DFT results

In the lab, Ga0.8Al0.2As (alloy, F-43m) shows a band gap of 1.7 eV (film, host layers of quantum well solar cell).
Task: estimate the r²SCAN+D3(BJ) result for the (100) surface plane of ordered Ga0.8Al0.2As [Imm2] (8.1 Å film).
Answer: computed smallest direct gap 1.340 eV

Task: estimate the DFT-LDA result for a freestanding sheet of Sb4SSeTe4 [Cm] (2 layers).
Answer: computed smallest direct gap 0.387 eV

In the lab, bulk MgO (Fm-3m) shows a band gap of 7.7 eV (direct, optical).
Task: estimate the r²SCAN+rVV10 result for the (110) surface of MgO [Fm-3m] (8.9 Å film).
Answer: computed smallest direct gap 2.558 eV

Task: estimate the DFT-LDA result for a freestanding sheet of ZrTiSeS5 [Pm] (2 layers).
Answer: computed smallest direct gap 0.297 eV

Measurements on WSeS (alloy, P63/mmc) find an optical gap of 1.77 eV (1 layer, micro-photoluminescence peak).
Q: What does PBE+D3(BJ) give for a freestanding sheet of tungsten sulfoselenide [C2/m] (2 layers)?
A: The computed smallest direct gap is 1.518 eV.

Q: What does PBE+D3(BJ) give for the (11-20) surface plane of indium gallium aluminum arsenide (InGaAlAs3) [P3m1] (4.1 Å film)?
A: The computed smallest direct gap is 1.796 eV.

In experiments on bulk MoSe2 (2H, P63/mmc), the smallest direct gap is 1.69 eV (single crystal, 77 K, A exciton series limit, E perpendicular to c, exciton absorption series).
Q: What does LDA (VWN) give for a freestanding sheet of 3R-molybdenum diselenide (5 layers)?
A: The computed smallest direct gap is 1.258 eV.

Q: What does DFT-LDA give for the (001) surface plane of ordered Ge0.4Si0.6 [C2/m] (10.6 Å film, hydrogen-capped)?
A: The computed smallest direct gap is 1.280 eV.

Experiment gives bulk Ga2S3 (Cc) a band gap of 3.2 eV.
Task: estimate the HSE06@PBE result for the (010) surface plane of monoclinic gallium(III) sulfide (6.6 Å film).
Answer: computed smallest direct gap 3.058 eV

Q: What does HSE06@PBE give for a slab model of the (10-11) surface of sodium niobate (about 9 Å thick, with S for the outermost O)?
A: The computed smallest direct gap is 4.320 eV.

Experiment gives bulk CuI (F-43m) a band gap of 2.95 eV.
Q: What does DFT (r2SCAN) give for a freestanding sheet of copper(I) iodide [P3m1] (1 layer)?
A: The computed smallest direct gap is 2.526 eV.

Q: What does hybrid DFT (HSE06) give for the (10-10) surface plane of In6PN5 [P31m] (5.5 Å film)?
A: The computed smallest direct gap is 1.526 eV.

Q: What does HSE06@PBE give for the (11-20) surface of LaAlH6 [R-3m] (16.1 Å film)?
A: The computed smallest direct gap is 3.790 eV.

Task: estimate the HSE06@PBE result for molybdenum sulfide selenide [C2/m].
Answer: computed smallest direct gap 1.931 eV

Task: estimate the revPBE+D3(BJ) result for a freestanding sheet of barium tetrafluorostannate [P4/nmm] (2 layers).
Answer: computed smallest direct gap 3.556 eV

In the lab, bulk SiC (cubic, F-43m) shows a smallest direct gap of 6.0 eV (300 K).
Q: What does DFT (PBEsol) give for the (10-10) surface of 2H-SiC [P63mc] (8.0 Å film, hydrogen-capped)?
A: The computed smallest direct gap is 3.077 eV.

In the lab, bulk AlN (2H, P63mc) shows a band gap of 6.2 eV (direct).
Task: estimate the HSE06@PBE result for the (10-10) surface plane of aluminum nitride (21.4 Å film).
Answer: computed smallest direct gap 4.210 eV

Task: estimate the PBEsol+D3 result for the (100) surface plane of indium gallium arsenide (In2GaAs3) [I-4m2] (8.3 Å film).
Answer: computed smallest direct gap 1.026 eV

Q: What does hybrid DFT (HSE06) give for the (10-10) surface of PbSn2SSe2 [P-3m1] (7.3 Å film)?
A: The computed smallest direct gap is 1.028 eV.

As measured, MoO3 (orthorhombic alpha-MoO3, Pnma) has a smallest direct gap of 3.2 eV (nanostructure, diffuse reflectance spectroscopy).
Q: What does HSEsol give for a freestanding sheet of molybdenum trioxide-II [P21/m] (1 layer)?
A: The computed smallest direct gap is 3.838 eV.

Measurements on ZnTe (P63mc) find a band gap of 2.3 eV (nanostructure, micro-photoluminescence of single nanowires at room temperature).
Q: What does HSE06@PBE give for the (10-10) surface of wurtzite ZnTe [P63mc] (11.1 Å film)?
A: The computed smallest direct gap is 2.561 eV.

As measured, bulk SiO2 (P42/mnm) has an optical gap of 8.75 eV (single crystal, 290 K, optical absorption threshold).
Task: estimate the HSEsol result for the (0001) surface of alpha-quartz SiO2 [P3121] (7.3 Å film).
Answer: computed smallest direct gap 5.252 eV

Task: estimate the hybrid DFT (HSE06) result for the (010) surface plane of indium aluminum phosphide (InAl2P3) [Imm2] (11.9 Å film).
Answer: computed smallest direct gap 2.451 eV

Task: estimate the hybrid DFT (HSE06) result for the (001) surface plane of Pb3SSe2 [Immm] (12.8 Å film).
Answer: computed smallest direct gap 1.501 eV

Q: What does DFT (PBE) give for the (110) surface plane of ordered Sc0.5In0.5N [P4/mmm] (11.4 Å film) (remark: doubtful: the gap is so narrow that the bands may be crossed or inverted)?
A: The computed smallest direct gap is 0.628 eV.

Q: What does DFT-LDA give for a freestanding sheet of SiSSe [P3m1] (2 layers)?
A: The computed smallest direct gap is 1.137 eV.

Q: What does HSE06+D3(BJ) give for ordered Ga0.6Al0.4P [R3m]?
A: The computed smallest direct gap is 2.648 eV.

Measurements on GaAlO3 (alloy, R-3c) find a band gap of 6.45 eV (film, XPS energy-loss onset).
Task: estimate the HSE06@PBE result for the (100) surface of beta-GaAlO3 [C2/m] (11.8 Å film).
Answer: computed smallest direct gap 4.738 eV

Task: estimate the LAK result for a freestanding sheet of B2CSe [R3m] (2 layers).
Answer: computed smallest direct gap 3.179 eV

Task: estimate the DFT (PBEsol) result for the (11-20) surface plane of Ge3SSeTe [P3m1] (9.9 Å film) (remark: doubtful: the cells may differ in a second way, such as a distortion that only some of them made, so their differences needn't come from the stated change).
Answer: computed smallest direct gap 0.577 eV

Measurements on TlInS2 (monoclinic layered, C2/c) find a smallest direct gap of 2.28 eV (300 K, optical measurements).
Q: What does HSE06@PBE give for TlSe-type thallium indium disulfide?
A: The computed smallest direct gap is 1.422 eV.

Q: What does LDA (VWN) give for a freestanding sheet of antimony tribromide [C2/m] (1 layer)?
A: The computed smallest direct gap is 2.564 eV.